Simulation summary

We ran r²SCAN on KBS2 [R-3c] and found that its volume is 24.9 Å³/atom. In the lab, it shows a volume of 24.41 Å³/atom (diffraction).
We ran r2SCAN+rVV10 on NaGe2N3 [Cmc21] and found that its volume is 12.1 Å³/atom.
When UO2F2 [R-3m] is calculated with r2SCAN+rVV10, the volume is 15.3 Å³/atom. In experiments on it, the volume is 16.03 Å³/atom (diffraction).
When matlockite-type BiOCl is calculated with optB86b-vdW, the volume is 18.8 Å³/atom. Experiment gives BiOCl (P4/nmm) a volume of 18.49 Å³/atom (293 K, diffraction).
We ran r2SCAN+rVV10 on SnAlAgS4 [I-4] and found that its volume is 23.3 Å³/atom.
When LiNbO3-type OsLiO3 is calculated with r²SCAN, the volume is 9.8 Å³/atom.
We ran r2SCAN+U on ULi2O4 [R-3m] and found that its volume is 11.3 Å³/atom. When ULi2O4 (Pnma) is measured, the volume is 11.73 Å³/atom (diffraction).
We ran r²SCAN on Ga2OsLi [Fm-3m] and found that its volume is 13.7 Å³/atom.
When Cd2LaSbO6 [P-1] is calculated with r²SCAN, the volume is 13.4 Å³/atom.
When CrB-type AlHf [Cmcm] is calculated with r²SCAN, the volume is 18.8 Å³/atom.
When MnCsTe2 [I-4m2] is calculated with r²SCAN, the volume is 38.0 Å³/atom.
We ran r2SCAN+rVV10 on Ca2PBr [R-3m] and found that its volume is 26.7 Å³/atom.
When Cs2CeF6 [P-3m1] is calculated with r²SCAN, the volume is 20.8 Å³/atom.
When BiRh6As4 [P-6m2] is calculated with r²SCAN, the volume is 15.8 Å³/atom.
When Ta3Pb2TlO10 [Cmcm] is calculated with r²SCAN, the volume is 13.8 Å³/atom.
When Hg2Yb [P6/mmm] is calculated with r²SCAN, the volume is 24.3 Å³/atom. Experiment gives Hg2Yb (P-3m1) a volume of 24.45 Å³/atom (diffraction).